At the rVV10 level, monoclinic NiBr2 [No. 14] shows a cell volume per atom of 24.2 Å^3/atom. In experiments on NiBr2 (R-3m), the volume is 24.21 Å³/atom (diffraction).
According to BEEF-vdW, a neutral H interstitial in HgCr2O4 [I41/amd] (28-atom cell) (remark: doubtful) has a net magnetic moment of the simulation cell (spin only) of 0.317 μB and a highest spin magnetic moment among all atomic sites of 2.820 μB.
At the rMS-RPBEl level, Bi substituting for Hf in ScHfN2 [P4/mmm] (1 in 8) (remark: doubtful: it includes the strain energy of another functional's geometry) shows a substitution energy E_sub of 7.30 eV.
At the HSE06 level, a neutral Si-on-Al antisite in CaIrAl4Si2 [P4/mmm] (32-atom cell) shows an average DOS within approximately ±0.4 eV of the Fermi level of 0.175 states/eV per atom.
At the WC level, the (110) cubic YAgCuIn surface [No. 216] (9.5 Å thick film) (remark: doubtful: it includes the strain energy of another functional's geometry) shows a specific surface energy of 1.43 J m⁻².
At the HSE06 level, rhombohedral Ag2PbMnCl6 [No. 148] shows a Voigt–Reuss–Hill shear modulus of 8.11 GPa, a modulus of elasticity (Hill average) of 22.46 GPa, an elastic stiffness coefficient c11 of 50.61 GPa, an elastic stiffness coefficient c12 of 29.26 GPa, an elastic stiffness coefficient c13 of 25.75 GPa and an elastic stiffness coefficient c33 of 36.50 GPa.
At the PBEsol level, the (11-20) surface of Mg2Cd3S3Se2 [R3m] (6.2 Å film) shows an ionization potential of 5.80 eV.
According to r2SCAN+rVV10, a substitutional molybdenum impurity at the tantalum site (MoTa) in cubic Ba2TiTaO6 [No. 225] (1 of 4 replaced) (remark: doubtful) has a substitution energy E_sub of 2.31 eV.